Direct gap: calculated and measured

α-ZnP2 (P43212). Measurements give 2.46 eV (smallest direct gap, at an unstated temperature) and 2.46 eV (smallest direct gap, optical spectra). Calculations give 1.50 eV with AM05+U, 1.47 eV with PBEsol, 1.53 eV with PBE, 2.39 eV with GW (G₀W₀@r2SCAN) and 1.75 eV with r2SCAN.

MnTe (P63/mmc). Measurements give 1.3 eV (smallest direct gap, NiAs type, approximate). Calculations give 0.87 eV with r2SCAN and 0.82 eV with rSCAN.

GeSe (Pnma). In the lab it is 1.15 eV (smallest direct gap, single crystal, room-temperature absorption) and 1.21 eV (smallest direct gap, orthorhombic layered, 300 K, photoreflectance). Calculations give 0.85 eV with PBEsol and 0.91 eV with PBE.

2H-WSe2. In the lab it is 1.69 eV (smallest direct gap, as the energy of the A exciton, extrapolated to 0 K, by reflectance contrast spectroscopy, on a flake 20 nm thick), 1.78 eV (smallest direct gap, 2H, single crystal, 117 K, A exciton series limit, n = 2 to 5, thickness above 200 nm, exciton absorption series) and 1.62 eV (smallest direct gap, 300 K, piezoreflectance). Calculations give 1.99 eV with GW (G₀W₀@PBE), 1.64 eV with r2SCAN, 1.55 eV with LDA, 1.94 eV with HSE06 and 1.93 eV with GW (G₀W₀@PBEsol).

AgBiP2Se6 (R-3). In the lab it is 1.67 eV (smallest direct gap, at 20 K, by thermoreflectance, on a thin flake) and 1.67 eV (smallest direct gap, 20 K, micro-thermoreflectance). Calculations give 1.34 eV with PBEsol, 1.19 eV with rev-vdW-DF2, 3.09 eV with PBE0, 1.43 eV with PBE and 1.80 eV with r2SCAN.

Tl2In2SeS3 (C2/c). Experiment gives 2.42 eV (smallest direct gap, layered, TlInS2 structural analog, 300 K, optical transmission and reflection). Calculations give 2.06 eV with HSE06.

cubic perovskite SrTiO3. Experiment gives 3.75 eV (smallest direct gap, cubic perovskite, Γ-Γ) and 3.74 eV (smallest direct gap, photoelectrolysis quantum efficiency). Calculations give 3.76 eV with GW (G₀W₀@LDA), 2.14 eV with LDA, 3.27 eV with mBJ, 3.70 eV with GW (G₀W₀@PBEsol) and 3.68 eV with GW (G₀W₀@PBE).

rock-salt BaO (Fm-3m). Experiment gives 3.98 eV (smallest direct gap, NaCl type, single crystal, 2 K, direct gap at X point). Calculations give 3.23 eV with GW (G₀W₀@PBE), 2.10 eV with PBE, 3.84 eV with GW (G₀W₀@r2SCAN), 3.43 eV with mBJ and 2.38 eV with r2SCAN.